We ran GFN1-xTB (tight binding) on C1 Si1 (No. 186) and found that its volume is 11.3 A^3/atom. Experimentally, C1 Si1 (51-layer polytype, R3m) has a volume of 10.34 Å³/atom (diffraction).
We ran CHGNet 0.3.0 (machine-learned potential) on WMoO6 (P4212) (remark: doubtful) and found that its volume is 14.5 A^3/atom.